Simulation summary

| compound | symmetry | case | theory | remark | result | lab value |
|---|---|---|---|---|---|---|
| K3Sb | P63/mmc | (0001) surface, 16.0 Å film | DFT-PBEsol | - | surface energy per unit area 0.2 J m-2 | - |
| hexagonal Au2PtIr | P-6m2 | (11-20) slab, film thickness 6.9 Å | DFT (LDA) | - | mean nearest-neighbor separation 2.599 Å; film thickness (nucleus to nucleus) 5.630 Å; minimum atomic pair distance r_min 2.449 Å | - |
| monoclinic MnTi2Ca2O8 | C2/m | - | optB88-vdW | - | max. atomic spin moment ms 2.680 Bohr magnetons | - |
| tetragonal Al3PtCoRh | P4mm | neutral Rh-on-Pt antisite defect, 24-atom supercell, elemental reference states | PET-OMat-S (machine-learned potential) | - | formation energy -0.3 eV | - |
| tetragonal Cu2As | P4/nmm | (001) slab, film thickness 5.9 Å | LDA (VWN) | doubtful: it includes the strain energy of another functional's geometry | surface energy per unit area 1.0 J m-2 | - |
| MgCd2Zn2HgO6 | Cm | - | SevenNet-l3i5 (machine-learned potential) | - | atomic volume 15 Å^3/atom | - |
| rhombohedral ScCl3 | R-3 | neutral Cl monovacancy, +1.5% biaxial strain in the (0001) plane, 32-atom supercell | DFT-HSE06 | - | calculated largest energy gap near the Fermi level 4.669 eV; calculated energy gap between occupied and unoccupied states 0.298 eV; net spin magnetic moment per cell 1 Bohr magnetons; max. atomic spin moment ms 0.198 Bohr magnetons | - |
| rhombohedral InGaSbBi | R3m | (11-20) slab, film thickness 4.5 Å | DFT (LDA) | - | valence band maximum below the vacuum level 4.7 eV | - |
| Zr2Fe | I4/mcm | (101) surface, 8.3 Å film | DFT-r2SCAN | - | surface energy per unit area 1.9 J m-2 | - |
| orthorhombic ordered Zr0.5Ti0.5O2 | Pmc2_1 | O-site P (next to 2 Zr), x_P = 6.25% | r2SCAN+rVV10 | - | calculated energy gap between occupied and unoccupied states 1.192 eV | - |
| nitratine (NaNO3) | - | Na-site Hg, 1 of 8 replaced | SCAN | - | net spin magnetic moment per cell 1 Bohr magnetons; max. atomic spin moment ms 0.429 Bohr magnetons | - |
| WAsBr | P63mc | sheet, 1 layer | DFT (LDA) | doubtful | EA 5.4 eV | - |
| Ti2HfCN2 | P-3m1 | - | DFT-PBE | - | density of states N(E) averaged over approximately EF ± 0.4 eV 0.325 states/eV per atom | - |
| monoclinic Cu5Ni2 | C2/m | (100) slab, film thickness 4.1 Å | vdW-DF-C09 | - | surface energy per unit area 2.7 J m-2 | - |
| monoclinic ordered Sn0.5Ge0.5Te | C2/m | (11-20) slab, film thickness 8.6 Å | DFT-HSE06 | - | EA 3.9 eV | - |
| YCI | - | neutral Y monovacancy in a sheet, 24-atom supercell, elemental reference states | PET-OMat-S (machine-learned potential) | - | formation energy 4.1 eV | - |
| hexagonal CdAg3 | P6_3/mmc | - | DFT-PBE | doubtful: it includes the strain energy of another functional's geometry | formation energy 0.0 eV per atom | - |
| monoclinic LuYLa2O6 | Cm | (010) slab, film thickness 5.7 Å | MACE-MPA-0 (machine-learned potential) | - | surface energy per unit area 1.0 J m-2 | - |
| monoclinic GeP | C2/m | 2D form, 1L | PBE+D3(BJ) | - | EA 4.0 eV | - |
| LaSi2NbO8 | I-4m2 | (100) surface, 3.4 Å film | DFT-r2SCAN | - | calculated electronic band gap 1.6 eV | - |
| cubic Ti3Hg | Pm-3m | Hg-site Zn, 1 of 8 replaced | DFT (LDA) | - | substitution energy E_sub 0.0 eV | - |
| HfTiS2Se2 | P2/m | As substituting for Se, 12.5% As | PBE+D3(BJ) | - | density of states N(E) averaged over approximately EF ± 0.4 eV 0.258 states/eV per atom | - |
| Pd3P2S8 | P-3m1 | - | r2SCAN+D3(BJ) | - | unit cell dimension a 6.866 Å; lattice parameter c 7.227 Å; density 3.589 g/cm^3; mean nearest-neighbor separation 2.100 Å; mean interlayer d-spacing 7.227 Å | a = 6.836, c = 7.239 Å (diffraction) |
| TiBr2Cl2 | P2 | - | rSCAN | doubtful: it includes the strain energy of another functional's geometry | ΔH_mix relative to TiCl4 (P2/c) and TiBr4 (P2/c) 2.375 meV atom⁻¹ | - |
| face-centered cubic Sr | - | - | DFT-PBE | - | atomic volume 55 Å^3/atom | volume = 56.32 Å³/atom (diffraction) |
| Cr3Si | Pm-3n | neutral Si vacancy, 32-atom cell | DFT-PBE | - | average outward displacement of the defect's nearest neighbors -0.054 Å; largest host-atom relaxation distance 0.054 Å | - |
| CrO2 | - | (100)-cut slab, ≈9-Å-thick layer | DFT-PBE | - | net magnetization 0.7 μB/atom | - |
| hexagonal MoHfN2 | P-6m2 | (11-20) slab, film thickness 4.5 Å | DFT-PBEsol | - | mean nearest-neighbor separation 2.035 Å; film thickness (nucleus to nucleus) 2.998 Å; minimum atomic pair distance r_min 2.013 Å | - |
| monoclinic Al5Zn2 | C2/m | +1.5% in-plane biaxial strain, (001)-oriented (pseudocubic {311}) | DFT-r2SCAN | - | density of states N(E) averaged over approximately EF ± 0.4 eV 0.348 states/eV per atom | - |
| monoclinic Nb3SeS5 | Cm | - | PBE+D3(BJ) | - | formation energy -1.1 eV per atom | - |
| ThHf3Pd12 | P-3m1 | - | MACE-MPA-0 (machine-learned potential) | - | atomic volume 17 Å^3/atom | - |
| MoGeSi | Cmcm | - | MACE-MPA-0 (machine-learned potential) | without LO-TO splitting | top zone-centre optical mode 340 1/cm | - |